DFT-PBEsol predicts that NiCdC2O6 in R-3 (remark: without LO-TO splitting) has a highest phonon wavenumber at q = 0 (without LO–TO splitting) of 1401 cm-1. DFT-PBEsol predicts that ZrHfN2O in I4mm (remark: doubtful) has a 300 K lattice thermal conductivity (LTC) transverse to the c axis of 26.46 W/m-K and a c-axis lattice thermal conductivity at 300 K of 12.23 W/m-K. EAM (force field) predicts that Al3CuNiPt in P3m1 (-2.4% uniaxial strain parallel to [1-100]) has a strain-induced change in total energy of -3.311 meV/atom and a uniaxial stress (tension positive) of 1.099 GPa. DFT-HSE06 predicts that ordered AlSb0.6As0.4 in Cm (biaxially strained by +1.5% in the (001) plane) has a lowest zone-centre optic mode frequency (negative when imaginary) of 66.02 cm-1. PET-OMat-S (machine-learned potential) gives ordered Mg0.5Cd0.25Zn0.25S in P3m1 a lowest zone-centre optic mode frequency (negative when imaginary) of 41.00 cm-1, an orientation-averaged phonon thermal conductivity at 300 K of 8.019 W/m-K, a 300 K lattice thermal conductivity (LTC) transverse to the c axis of 9.442 W/m-K, a c-axis lattice thermal conductivity at 300 K of 5.173 W/m-K and a mean phonon thermal conductivity κ_ph at 300 K, excluding phonon-isotope scattering of 8.289 W/m-K. TM gives Zn2BaSi2 in I4/mmm a volume of 19.6 Å³ per atom. rVV10 predicts that ordered Mo0.5W0.5SSe in Cm has a volume of 19.9 Å³ per atom. DFT-r2SCAN predicts that LaIrGe in P4/nmm has a cell length a of 4.199 Å, a c-axis lattice parameter of 7.580 Å, a theoretical density of 10.03 g/cm³, a mean NN distance of 2.732 Å and a mean Ir–neighbor distance (4 nearest neighbors) of 2.546 Å. evGW@r²SCAN gives MoSrO4 in Cmcm a theoretical band-gap energy of 7.35 eV. PET-OMAD-S (machine-learned potential) gives ordered ZnS0.5Se0.5 in P-4m2 (biaxially strained by +1.6% in the (001) plane) a volume of 21.0 Å³ per atom. DFT-PBEsol predicts that ScYN2 in Cmmm has a theoretical band-gap energy of 0.00 eV. PBEsol+DMFT gives AlNb in P2_1/m a largest persistent d-electron local moment in the paramagnet of 0.092 μ_B, a largest unscreened (instantaneous) d-shell local moment of 1.731 μ_B and a quasi-particle mass in units of the bare band mass of 1.101. optB88-vdW predicts that LiBa2AgBr6 in R3 has a theoretical minimum direct band gap of 2.957 eV. DFT-r2SCAN gives InCu2PdCo in P3m1 (constrained to the CoPdAu2In lattice) a mean NN distance of 2.621 Å and a mean bond length between the Cu site and its 11 nearest neighbours of 2.821 Å. GLLB-SC predicts that Cd3PbSSe3 in Pmm2 has an effective mass of electrons of 0.46 m_e. vdW-DF-cx gives ordered Hf0.5Zr0.5Ni in Amm2 a density of states N(E) averaged over approximately E_F ± 0.2 eV of 0.666 states/eV per atom and a Fermi-surface average of v_F of 3.264 10⁵ m/s. WC gives Cs3RbAu2P2 in Pm a formation energy per atom of -0.55 eV/atom. GAM predicts that In6P3SbAs2 in C2/m has a volume of 24.8 Å³ per atom. r²SCAN+D3(BJ)-ATM gives TaScO4 in C2/m a theoretical band-gap energy of 4.16 eV. DFT-PBEsol predicts that KAgSnCl6 in P312 has a formation energy per atom of -1.14 eV/atom. GFN1-xTB (tight binding) gives 3R-WS2 in R3m (biaxially strained by +4.5% in the (0001) plane, cell otherwise fixed) (remark: doubtful: it relaxed to a cell whose proportions differ from the given one's by over 8%) a strain-induced change in total energy of 48.67 meV/atom and a mean in-plane stress (negative in compression) of 9.369 GPa. DFT-HSE06 gives HgZn2PI3 in Pm (constrained to the Zn2HgAsI3 lattice) a theoretical band-gap energy of 2.35 eV. Measurements on unstrained AgSO4 (beta, monoclinic CuSO4-related, P21/c) find a highest zone-centre phonon of 1184 cm⁻¹ (powder, Raman spectroscopy). DFT-PBEsol gives AgSO4 in P-1 (biaxially strained by -3% in the (010) plane) (remark: without LO-TO splitting) a highest phonon wavenumber at q = 0 (without LO–TO splitting) of 1069 cm-1. PET-OMat-S (machine-learned potential) predicts that Ca4Ir2Pt2C3N in Fmmm has a volume of 17.6 Å³ per atom. PET-OMat-S (machine-learned potential) predicts that Li2BeSiTe4 in I-4 (remark: without LO-TO splitting) has a highest phonon wavenumber at q = 0 (without LO–TO splitting) of 439 cm-1. EAM (force field) predicts that FeCoAl2 in Fm-3m (at 15 GPa) has a volume of 12.1 Å³ per atom. DFT-PBEsol predicts that PtPdSr2Ge6 in Amm2 has a bulk modulus B_0 of 85 GPa. DFT-r2SCAN gives ordered Cd0.4Zn0.6O in Cm (remark: without LO-TO splitting) a highest phonon wavenumber at q = 0 (without LO–TO splitting) of 550 cm-1. DFT-r2SCAN predicts that GaCu2AgO4 in I-42m (remark: doubtful: the gap is so narrow that the bands may be crossed or inverted) has a theoretical band-gap energy of 0.09 eV. DFT-r2SCAN gives GaOs in Pm-3m a density of states N(E) averaged over approximately E_F ± 0.2 eV of 0.691 states/eV per atom and a Fermi-surface average of v_F of 6.551 10⁵ m/s. PET-OMAD-S (machine-learned potential) predicts that MgCa3C8 in Immm has a formation energy per atom of 0.24 eV/atom. PET-OMAD-S (machine-learned potential) predicts that PbMgSr2S4 in P2/m has a formation energy per atom of -1.54 eV/atom.